First-principles data

EAM (force field) run on tetragonal Pt-Co-Pd compound PtCo2Pd (space group #99) finished: Hill-averaged shear modulus GH = 64.10 GPa, Hill Young's modulus EH = 174.8 GPa, elastic tensor component C11 = 322.1 GPa, elastic tensor component C12 = 151.9 GPa, elastic tensor component C13 = 189.9 GPa, elastic tensor component C33 = 226.7 GPa
DD-RSH-CAM run on pyrite-type SnO2 (space group Pa-3) finished: calculated energy band gap = 3.57 eV; vs experiment: SnO2 (P42/mnm): band gap 3.5 eV (n-type electrode)
PBEsol run on L12 Pt3Fe (space group #221), +3% uniaxial strain along [110] (remark: not the ground state) finished: DOS within ~0.2 eV of EF = 1.152 states/eV per atom, mean carrier speed at the Fermi energy = 3.066 10⁵ m/s, DOS spin polarization near EF = -41.07 %, max. atomic spin moment ms = 3.283 μ_B, strain energy = 9.358 meV/atom, uniaxial normal stress (compression negative) = 6.351 GPa; vs experiment: unstrained Pt3Fe (Cu3Au type, Pm-3m): ordered moment 3.3 μB (for Fe, 0 K, saturation moment)
MACE-MPA-0 (machine-learned potential) run on Y2O3 (space group P63/mmc) finished: mean atomic volume = 15.7 Å^3/atom; vs experiment: Y2O3 (Ia-3): volume 14.90 Å³/atom (295 K, diffraction)
r2SCAN run on rocksalt mercury sulfide (space group #225) (remark: without LO-TO splitting) finished: ω_max(Γ) = 125 cm-1; vs experiment: HgS (P3121): highest zone-centre phonon 342 cm⁻¹ (Raman and infrared spectroscopy)
PET-OMat-S (machine-learned potential) run on rhombohedral As3Se2 (space group #166) finished: mean atomic volume = 22.5 Å^3/atom
AM05 run on orthorhombic Sn2GePb5 (space group #35), +1% biaxial strain in the (001) plane finished: calculated energy band gap = 0.00 eV
PBEsol run on tetragonal Sc-Au-Cd-Cu compound Sc2Au2CdCu (space group #139) finished: DOS within ~0.4 eV of EF = 0.325 states/eV per atom, Hill-averaged shear modulus GH = 45.62 GPa, Hill Young's modulus EH = 121.1 GPa, elastic tensor component C11 = 219.2 GPa, elastic tensor component C12 = 39.68 GPa, elastic tensor component C13 = 80.15 GPa
r2SCAN run on orthorhombic SiSn (space group #69) finished: mean atomic volume = 28.5 Å^3/atom
HSE06 run on MnOsAl (space group P4/nmm), +2% uniaxial strain along [100], other dimensions held finished: calculated energy band gap = 0.00 eV
r2SCAN run on monoclinic Ga2Si2O7 (space group #12) finished: formation energy = -2.57 eV per atom
MACE-MPA-0+D3(BJ) (machine-learned potential) run on Al4CSO3 (space group Cmc21) finished: Hill-averaged shear modulus GH = 57.83 GPa, Hill Young's modulus EH = 150.2 GPa, highest phonon frequency at q = 0 for the cell used in the calculation = 786.5 cm-1, Al4CO4–Al4CS4 mixing energy (Cmc21 endmembers as reference) = -28.82 meV/atom, ν_VRH = 0.298, isotropic aggregate VP = 8.511 km/s
LDA run on cubic Ti-Ni compound Ti3Ni (space group #223) finished: mean atomic volume = 13.9 Å^3/atom
PBEsol run on monoclinic Sr-Cd-Sn compound Sr2CdSn3 (space group #8) finished: formation energy = -0.54 eV per atom
LDA run on orthorhombic Sc-Zn compound ScZn2 (space group #65) (remark: doubtful: it includes the strain energy of another functional's geometry) finished: formation energy = -0.38 eV per atom
PET-OMat-S (machine-learned potential) run on monoclinic V2TaCN2 (space group #8) finished: bulk elastic modulus = 314 GPa
PBEsol run on Ba2LaTaO6 (space group C2/m), -3% biaxial strain in the (001) plane, other dimensions held finished: lowest zone-centre optic mode frequency (negative when imaginary) = 88.79 cm-1, average electronic part of the relative permittivity = 4.807, long-wavelength refractive index n∞ averaged over polarisation directions = 2.192
PET-OMAD-S (machine-learned potential) run on δ′-Ti2N (space group I41/amd), -2% biaxial strain in the (100) plane finished: lowest zone-centre optic mode frequency (negative when imaginary) = 211.7 cm-1
HSE06 run on Hf2ZrN (space group Immm) finished: DOS within ~0.2 eV of EF = 0.363 states/eV per atom, mean carrier speed at the Fermi energy = 4.410 10⁵ m/s
r2SCAN run on monoclinic HgLi2SiS3Se (space group #8) (remark: without LO-TO splitting) finished: ω_max(Γ) = 522 cm-1
HSE06 run on hexagonal copper indium germanide Cu3In2Ge (space group #191) finished: mean atomic volume = 17.9 Å^3/atom
r2SCAN+D3(BJ) run on ScHBr2 (space group P63/mmc) finished: calculated energy band gap = 2.87 eV
PET-OMat-S+D3(BJ) (machine-learned potential) run on rhombohedral Zn3Cd4S5Te2 (space group #160), +0.5% biaxial strain in the (0001) plane (remark: without LO-TO splitting) finished: ω_max(Γ) = 320 cm-1
r2SCAN run on InMoO4F (space group C2/m), at 6 GPa finished: mean atomic volume = 14.1 Å^3/atom
HSE06 run on cubic cesium lithium molybdenum fluoride Cs2LiMoF6 (space group #225) finished: max. atomic spin moment ms = 2.012 μ_B
PBEsol run on Ni2In-type CoMnGe finished: net magnetic moment μ = 0.93 μB/atom; vs experiment: saturation moment per atom 0.9 μB (Ni2In type)
r2SCAN+D3(BJ) run on In2Se5S (space group P1), -1% uniaxial strain along [001] (remark: without LO-TO splitting) finished: ω_max(Γ) = 300 cm-1
r2SCAN run on tetragonal strontium manganese tungsten oxide Sr2MnWO6 (space group #87) (remark: not the ground state) finished: mean atomic volume = 12.8 Å^3/atom; vs experiment: Sr2MnWO6 (P21/c): volume 12.92 Å³/atom (diffraction)
PBEsol run on monoclinic Ag2CsCl2I (space group #11) finished: electron effective mass m* = 0.41 m0
PBEsol run on tetragonal barium thallium vanadium oxide Ba2TlVO6 (space group #87) finished: elastic tensor component C33 = 217.9 GPa, elastic tensor component C44 = 23.71 GPa, ν_VRH = 0.366, isotropic aggregate VP = 5.116 km/s, S-wave velocity of the polycrystalline material = 2.355 km/s, Debye temperature ΘD from the average sound velocity = 329.6 K
PBEsol run on orthorhombic Ta-Mo-Ru-Pt compound TaMoRuPt (space group #47) finished: lowest zone-centre optic mode frequency (negative when imaginary) = 116.0 cm-1, electron-phonon coupling parameter = 0.499, conduction-electron mean free path at 300 K = 7.021 nm
LDA run on MgCd3SeTeS2 (space group Amm2) finished: isotropic aggregate VP = 3.960 km/s, S-wave velocity of the polycrystalline material = 1.811 km/s, Debye temperature ΘD from the average sound velocity = 204.2 K